DFT (PBEsol) run on full-Heusler SnPd2Lu finished: bulk modulus K = 133 GPa
PET-OMAD-S (machine-learned potential) run on α-CsCl, at 6 GPa finished: aggregate compressional wave velocity V_P = 3.898 km s⁻¹, polycrystalline shear wave velocity = 2.127 km s⁻¹, Debye temperature from elastic constants = 233.9 K [expt.: CsCl (CsCl structure, Pm-3m) at ambient pressure: Debye temperature = 168 K (0 K, from elastic constants, low-temperature limit); CsCl (CsCl type, Pm-3m) at ambient pressure: longitudinal speed of sound = 2.82 km/s (286 K, Hill average from single-crystal constants, ultrasonic pulse), transverse speed of sound = 1.586 km/s (298 K, Hill average from single-crystal constants, ultrasonic pulse)]
DFT (PBEsol) run on AlB2-type HfB2 (P6/mmm) finished: N(E) within ~0.2 eV of E_F = 0.098 states/eV per atom, VRH shear modulus G = 257.5 GPa, E_VRH = 584.0 GPa, elastic stiffness constant C11 = 626.8 GPa, elastic stiffness constant C12 = 67.28 GPa, elastic stiffness constant C13 = 133.6 GPa [expt.: shear modulus = 223 GPa (ceramic), Young's modulus = 500 GPa (298 K)]
DFT (PBE) run on ordered Sc0.5In0.5N (P4/mmm) finished: volume = 12 Å3/atom
HSE06@PBE run on cubic ZnSe, -2% uniaxial strain along [001] finished: calculated E_g^dir = 2.324 eV [expt.: unstrained ZnSe (cubic, F-43m): band gap = 2.8 eV]
DFT (PBEsol) run on Mg6SbAs3 (Cm) (remark: doubtful) finished: static ε_r = 27
PET-OMAD-S (machine-learned potential) run on Pd2Zr (I4/mmm) finished: lowest ω_opt(Γ) (< 0 if imaginary) = 129.4 cm⁻¹
DFT-LDA run on Hf (Fm-3m) finished: N(E) within ~0.2 eV of E_F = 1.440 states/eV per atom, ⟨v_F⟩ = 4.828 10⁵ m/s, intraband plasma frequency ω_p (isotropic average) = 6.709 eV, product of resistivity and electron mean free path, averaged over directions = 5.760 10⁻¹⁶ Ω m²
DFT (PBEsol) run on B2 AgMg (Pm-3m) finished: electron-phonon mass enhancement parameter λ = 0.232, electron mean free path at 300 K = 25.42 nm
PET-OMAD-S (machine-learned potential) run on AlBP2 (P-4m2) (remark: doubtful: the cell and its end members may not have kept one structure) finished: excess enthalpy over a mechanical mixture of F-43m BP and F-43m AlP = 247.5 meV/atom
DFT (PBE) run on ordered Hf0.5Ti0.5N (P4/mmm), 1 + 1 superlattice finished: heat of formation = -1.7 eV/atom
DFT-LDA run on Sn2CaSb2 (P-3m1) finished: N(E) within ~0.2 eV of E_F = 0.541 states/eV per atom
DFT (PBEsol) run on rock-salt InN finished: volume = 13 Å3/atom [expt.: InN (P63mc): volume = 15.39 Å³/atom (diffraction)]
DFT (PBEsol) run on antifluorite Mg2Si, +1% biaxial strain in the (110) plane finished: elastic strain energy = 1.705 meV/atom, mean in-plane stress (negative in compression) = 1.281 GPa
PET-MAD-S 1.6 (machine-learned potential) run on PdTe2 (P-3m1), -1.2% biaxial strain in the (0001) plane finished: lowest ω_opt(Γ) (< 0 if imaginary) = 82.76 cm⁻¹
DFT (PBEsol) run on cubic Rb2Se finished: volume = 42 Å3/atom [expt.: volume = 42.97 Å³/atom (diffraction)]
DFT (PBE) run on ordered GaP0.5As0.5 (R-3m) finished: heat of formation = 0.0 eV/atom
GFN1-xTB (tight binding) run on zinc-blende AlAs (F-43m), at 2 GPa finished: volume = 21 Å3/atom [expt.: AlAs (F-43m) at ambient pressure: volume = 22.67 Å³/atom (diffraction)]
DFT-LDA run on Ru2RhTa (P4/mmm) finished: calculated bandgap = 0.0 eV
DFT-LDA run on half-Heusler NiScSb (F-43m), +2.4% uniaxial strain along [001], other dimensions held finished: elastic strain energy = 7.130 meV/atom, uniaxial tensile stress (negative in compression) = 5.189 GPa
PBE0@PBE run on SrAlSiH (P3m1), -2.25% biaxial strain in the (0001) plane, other dimensions held finished: calculated bandgap = 1.7 eV [expt.: unstrained SrAlSiH (P3m1): optical gap = 0.63 eV (at an unstated temperature, by optical absorption)]
DFT (PBEsol) run on AlBNP (P3m1), +2.4% biaxial strain in the (0001) plane, other dimensions held finished: average nearest-neighbour interatomic distance = 1.788 Å, minimum distance from B to its nearest neighbors = 1.600 Å, longest B bond length in the first coordination shell = 1.600 Å
DFT (PBEsol) run on ordered Ga0.5Al0.5N (P4/mmm), +1.2% biaxial strain in the (001) plane finished: volume = 9 Å3/atom
PET-OMAD-S (machine-learned potential) run on matlockite-type BaFCl, at 1.5 GPa finished: elastic stiffness constant C44 = 19.79 GPa, Poisson's ratio (Hill) = 0.328, aggregate compressional wave velocity V_P = 4.066 km s⁻¹, polycrystalline shear wave velocity = 2.055 km s⁻¹, Debye temperature from elastic constants = 244.9 K [expt.: BaFCl (P4/nmm) at ambient pressure: C44 = 20.4 GPa (sound velocities)]
DFT (PBE) run on zinc-blende GaSb (F-43m), +1% biaxial strain in the (001) plane (remark: without LO-TO splitting) finished: highest optical phonon frequency at Γ = 214 cm⁻¹ [expt.: unstrained GaSb (zinc blende, F-43m): highest zone-centre phonon = 225.6 cm⁻¹ (Raman scattering)]
DFT (PBEsol) run on Au2LaB2 (I4/mmm) finished: N(E) within ~0.2 eV of E_F = 0.316 states/eV per atom, intraband plasma frequency ω_p (isotropic average) = 4.671 eV, intraband plasma frequency ω_p (E ∥ ab) = 4.479 eV, Drude plasma frequency for light polarized along c = 5.032 eV, product of resistivity and electron mean free path, averaged over directions = 15.03 10⁻¹⁶ Ω m², (ρλ)_ab = 16.54 10⁻¹⁶ Ω m²
optB88-vdW run on C54 TiSi2 finished: N(E) within ~0.2 eV of E_F = 0.376 states/eV per atom
RPBE run on Pt2Si (I4/mmm), at 1.5 GPa finished: N(E) within ~0.2 eV of E_F = 0.255 states/eV per atom, ⟨v_F⟩ = 10.41 10⁵ m/s
PET-OMAD-S (machine-learned potential) run on NbHf2CN2 (P3m1) finished: heat of formation = -1.5 eV/atom
r2SCAN meta-GGA run on Al2LaCu3O6 (C2/m) (remark: doubtful: the cell and its end members may not have kept one structure) finished: excess enthalpy over a mechanical mixture of R-3m CuAlO2 and R-3m CuLaO2 = 150.9 meV/atom
DFT (PBEsol) run on Mg3ZnO4 (Pm-3m), -1% biaxial strain in the (001) plane (remark: doubtful) finished: orientationally averaged effective hole mass (harmonic average) = 0.901 mₑ
DFT (PBEsol) run on breithauptite (NiSb) (P63/mmc), +1.5% uniaxial strain along [0001] finished: (ρλ)_ab = 9.363 10⁻¹⁶ Ω m², out-of-plane (c-axis) ρλ product = 10.22 10⁻¹⁶ Ω m², elastic strain energy = 1.480 meV/atom, uniaxial tensile stress (negative in compression) = 2.157 GPa